Computed values

Compound & Space group & System & Theory & Remark & Result & lab value \\
\hline
Y4AlInN6 & Pmmm & 1 + 1 superlattice & SevenNet-l3i5 (machine-learned potential) & - & volume per atom 14 Å3/atom & - \\
ordered Mo0.5W0.5O3 & No. 11 & superlattice with 2/2 periodicity & SevenNet-0 (machine-learned potential) & - & Voigt–Reuss–Hill shear modulus 79.48 GPa; isotropic Young's modulus in the Voigt–Reuss–Hill (VRH) scheme 203.8 GPa & - \\
ordered MoTe0.5S0.5Se & No. 160 & superlattice with 1/1 periodicity & r²SCAN+rVV10 & - & electron band mass 0.67 mₑ & - \\
KAgTa2O6 & No. 123 & superlattice with 1/1 periodicity & MACE-MPA-0 (machine-learned potential) & - & Voigt–Reuss–Hill shear modulus 93.47 GPa; isotropic Young's modulus in the Voigt–Reuss–Hill (VRH) scheme 240.2 GPa; Hill-averaged Poisson ratio 0.285; longitudinal wave speed cL in a polycrystal 6.337 km s⁻¹; transverse elastic wave velocity in the polycrystal 3.474 km s⁻¹; θD from the mean sound velocity 490.8 K & - \\
LuScPBi & No. 11 & superlattice with 2/2 periodicity & GGA-PBEsol & - & volume per atom 23 Å3/atom & - \\
ordered Ta0.5Nb0.5Re & No. 12 & - & r²SCAN & - & ΔEf -0.2 eV per atom & - \\
ordered In0.5Ga0.5S0.5Se0.5 & - & two-dimensional crystal & r²SCAN+D3(BJ) & doubtful & valence band maximum below the vacuum level 6.1 eV & - \\
ordered SnTe0.25S0.25Se0.5 & No. 123 & superlattice with 2/2 periodicity & GGA-PBEsol & doubtful: differences from other cells or methods may come from unequal k-meshes, smearings or other settings & volume per atom 28 Å3/atom & - \\
RhNiCu & No. 44 & - & LDA & doubtful: it includes the strain energy of another functional's geometry & ΔEf 0.1 eV per atom & - \\
Mn2Cd2AsPI2 & No. 156 & superlattice with 1/1 periodicity & GGA-PBE & - & volumetric mass density 5.847 g/cm³; ⟨dNN⟩ 2.722 angstrom; a-axis length 3.967 angstrom; lattice parameter c 14.47 angstrom; average distance between P and its 3 nearest neighbours 2.430 angstrom; average distance between As and its 3 nearest neighbours 2.585 angstrom & - \\
NaAgCl2 & No. 123 & superlattice with 1/1 periodicity & BLYP & - & static k value 13 & - \\
HgAlGaS4 & No. 82 & superlattice with 1/1 periodicity & HSE06@PBE & - & theoretical energy gap 2.9 eV & - \\
ordered CdPbS0.5Se0.5Te & No. 6 & superlattice with 1/1 periodicity & GGA-PBE & - & average distance between Pb and its 6 nearest neighbours 3.220 angstrom; average distance between Cd and its 6 nearest neighbours 3.271 angstrom & - \\
ordered Hf0.25Zr0.25Ti0.5O2 & No. 21 & - & SevenNet-l3i5+D3(BJ) (machine-learned potential) & - & volume per atom 13 Å3/atom & - \\
AgPd & No. 156 & superlattice with 2/2 periodicity & GGA-PBE & doubtful & DOS near EF (about ±0.4 eV) 0.730 states/eV per atom & - \\
ZrTaCN & No. 123 & - & LAK & doubtful: it includes the strain energy of another functional's geometry & ΔEf -1.1 eV per atom & - \\
Li2NbBiO6 & No. 155 & superlattice with 2/2 periodicity & GGA-PBE & - & volume per atom 12 Å3/atom & - \\
Al3Ga3Sb2As4 & Pm & 1 + 1 superlattice & r²SCAN & doubtful: the gap is so narrow that the bands may be inverted & electron band mass 0.06 mₑ & - \\
LiAuB2C2 & No. 164 & - & LDA & doubtful: it includes the strain energy of another functional's geometry & ΔEf 0.1 eV per atom & - \\
InSe & - & two-dimensional crystal, 180°-twisted bilayer, Se-on-In stacking & LDA & - & binding energy per unit area between the two layers 0.159 J/m2 & - \\
ordered K0.5Na0.5Au & No. 123 & - & GGA-PBEsol & - & volume per atom 24 Å3/atom & - \\
zinc-blende GaP & F-43m & - & GFN1-xTB (tight binding) & - & volume per atom 23 Å3/atom & volume = 20.24 Å³/atom (diffraction) \\
VSSe & - & two-dimensional crystal, 180°-twisted bilayer, Se-on-V stacking & LDA & doubtful & E_vac − EF 5.7 eV & - \\
Cu & - & - & LDA & - & volume per atom 11 Å3/atom & volume = 11.83 Å³/atom (diffraction) \\